Compound	Symmetry	Case	Functional	Remark	Result	measured
HgAu3	Pmma, no. 51	(013) surface	DFT (r2SCAN)	-	surface energy 0.5 J/m2	-
HfV2O7	Pa-3	-	r2SCAN+U	-	volume 17 Å³/atom	volume = 16.77 Å³/atom (diffraction)
In7As5S3	R3m, no. 160	temperature: 300, grain: 50	DFT (r2SCAN)	-	lattice thermal conductivity in its best direction at 300 K by the Boltzmann equation in r2SCAN 9.28 W/(m K); mean lattice thermal conductivity with one isotope of each element at 300 K by the Boltzmann equation in r2SCAN 8.86 W/(m K); share of the heat-carrying phonons' scattering that is by four-phonon collisions at 300 K by the Boltzmann equation in r2SCAN 13.9 %; free path beyond which half of the heat is carried at 300 K by the Boltzmann equation in r2SCAN 209.4 nm; lattice thermal conductivity along a at 300 K by the Boltzmann equation in r2SCAN 8.63 W/(m K); lattice thermal conductivity along b at 300 K by the Boltzmann equation in r2SCAN 8.63 W/(m K)	-
TiSi5O12	C2	-	hybrid DFT (HSE06)	-	calculated band gap 6.4 eV	-
half-Heusler IrTaGe	-	gap: HSE06, wavelength: 365, period: 100, width: 30, height: 150	an index that was given by hand	with an index that was given by hand	wire-grid extinction ratio at 365 nm 50.9 dB; wire-grid transmittance at 365 nm 57 %; film's refractive index n at 365 nm 4.22; film's extinction coefficient k at 365 nm 2.97	-
Al4AgSb3Te2	I-4m2, no. 119	-	DD-r2SCANH with spin-orbit coupling	-	calculated band gap 1.5 eV	-
TaSc3S7	Cccm, no. 66	-	a learned potential, quasi-harmonic to first order, on a structure that the potential relaxed and DFT didn't	-	mean linear thermal expansion at 300 K by a learned potential 10.9 10⁻⁶/K; mean linear thermal expansion from 300 to 1000 K by a learned potential 11.7 10⁻⁶/K; mean Grüneisen parameter at 300 K by a learned potential 0.81; thermal pressure coefficient at 300 K by a learned potential 1.20 MPa/K; thermal expansion along a at 300 K by a learned potential 14.5 10⁻⁶/K; thermal expansion along b at 300 K by a learned potential 8.5 10⁻⁶/K	-
CuOsRe3	P-3m1, no. 164	-	DFT (r2SCAN)	-	calculated band gap 0.0 eV	-
Ca2Sc6S9	P-31m	-	r2SCAN+rVV10	-	shear modulus 53 GPa; Young's modulus 131 GPa	-
GaHg2AgS4	I-42m, no. 121	bands: hse06, direction: fastest, kelvin: 300, field: 100, length: 50	ensemble Monte Carlo (on r2SCAN's valleys corrected by HSE06)	-	maximum drift velocity of electrons 1.88 10⁷ cm/s; field at which electrons reach 90% of their maximum velocity 29 kV/cm; field at the electrons' peak velocity 38 kV/cm; fall of the electrons' velocity between the field of its maximum and twice that field 29 %; drift velocity of electrons at 100 kV/cm 1.14 10⁷ cm/s; mean energy of electrons at 100 kV/cm 1.135 eV	-
Pb5GaIn2Tl2	P4/mmm, no. 123	-	DFT-PBEsol	-	formation energy 0.0 eV/atom	-
TiZr2HfN4	P4/mmm, no. 123	-	DFT (r2SCAN)	-	shear modulus 165 GPa; Young's modulus 409 GPa	-
HfBeSi	I41md	-	r2SCAN+rVV10	-	shear modulus 124 GPa; Young's modulus 293 GPa	-
WMoC2	P-6m2	-	hybrid DFT (HSE06)	-	calculated band gap 0.0 eV	band gap = 0 eV (hexagonal, a metal, no gap)
Ag10In6P7	P-4m2	(119) surface	DFT (r2SCAN)	-	work function 4.7 eV	-
Al4Zn3CaLi	P4/mmm, no. 123	-	DFT-PBEsol	-	shear modulus 42 GPa; Young's modulus 103 GPa	-
HfTa3C2N2	P4/mmm	-	DFT-PBEsol	-	net magnetic moment 0.0 μB/atom	-
ScHfTe3	P3m1	-	DFT (r2SCAN)	-	spin polarisation of the current, negative for the minority spin 0.00 %; lowest plasma frequency of any direction 0.81 eV; highest plasma frequency of any direction 3.53 eV; resistivity times mean free path 29.9 10⁻¹⁶ Ω m²; resistivity times mean free path, along the best axis 20.5 10⁻¹⁶ Ω m²; resistivity times mean free path, along the worst axis 373.1 10⁻¹⁶ Ω m²	-
GaVO4	P-1	temperature: 300	DFT (r2SCAN)	-	lattice thermal conductivity along c at 300 K by the Boltzmann equation in r2SCAN 4.00 W/(m K)	-
VCrSr2O6	Fm-3m, no. 225	-	r2SCAN+U	-	lowest optical vibration 76 cm⁻¹	-
Ru2TaGd	Fm-3m, no. 225	-	DFT (r2SCAN)	-	formation energy -0.3 eV/atom	-
Ga6Pt3Sr	P21/m, no. 11	(10-1) surface	DFT (r2SCAN)	-	surface energy 0.9 J/m2	-
AlAcO3	Pm-3m, no. 221	-	hybrid DFT (HSE06)	-	calculated least direct gap 5.60 eV; calculated band gap with spin-orbit coupling 5.43 eV; density 8.79 g/cm³; energy above competing phases -95 meV/atom	-
CaPbSe2	R-3m	-	an optimally tuned hybrid (PBE-based, with a spin-orbit correction)	-	calculated excess of the least direct gap over the band gap, by the optimally tuned hybrid 0.00 eV	-
CrC2O4F6	R-3m, no. 166	-	r2SCAN+rVV10	-	net magnetic moment 0.0 μB/atom	-
Ni2CrWO8	Pmma	(210) surface	DFT (r2SCAN)	-	surface energy 0.6 J/m2	-
CaO (quicklime)	Fm-3m, no. 225	temperature: 300	Boltzmann equation in PET-MAD, on a structure that the potential relaxed and DFT didn't	-	mean lattice thermal conductivity at 300 K by the Boltzmann equation in a learned potential 26.26 W/(m K); lattice thermal conductivity in its best direction at 300 K by the Boltzmann equation in a learned potential 26.26 W/(m K); lattice thermal conductivity in its worst direction at 300 K by the Boltzmann equation in a learned potential 26.26 W/(m K); ratio of the best direction's lattice thermal conductivity to the worst's at 300 K by the Boltzmann equation in a learned potential 1.00; mean lattice thermal conductivity with one isotope of each element at 300 K by the Boltzmann equation in a learned potential 27.33 W/(m K); mean width of the phonons, as a share of their frequency, at 300 K by the Boltzmann equation in a learned potential 1.72 %	CaO (rock salt, Fm-3m): thermal conductivity = 29 W/(m K) (293 K)
CuGd3O6	P-1, no. 2	-	r2SCAN+U	-	volume 13 Å³/atom	-
Mn2CaO3	P-3m1, no. 164	-	r2SCAN+U, at 300 K with vibrations	-	volume at 300 K with vibrations by r2SCAN+U 12.00 Å³ per atom	-
Mg2SnGeP4	I-4	-	a fit to the RPA's screening (on r2SCAN's bands)	-	inverse range of the screening 1.17 Å⁻¹	-
Mo2BaO6	Fm-3m, no. 225	-	r2SCAN+rVV10	-	volume 13 Å³/atom	-
Pb4In4Ca	I4/mmm, no. 139	(101) surface	DFT (r2SCAN)	-	work function 3.8 eV	-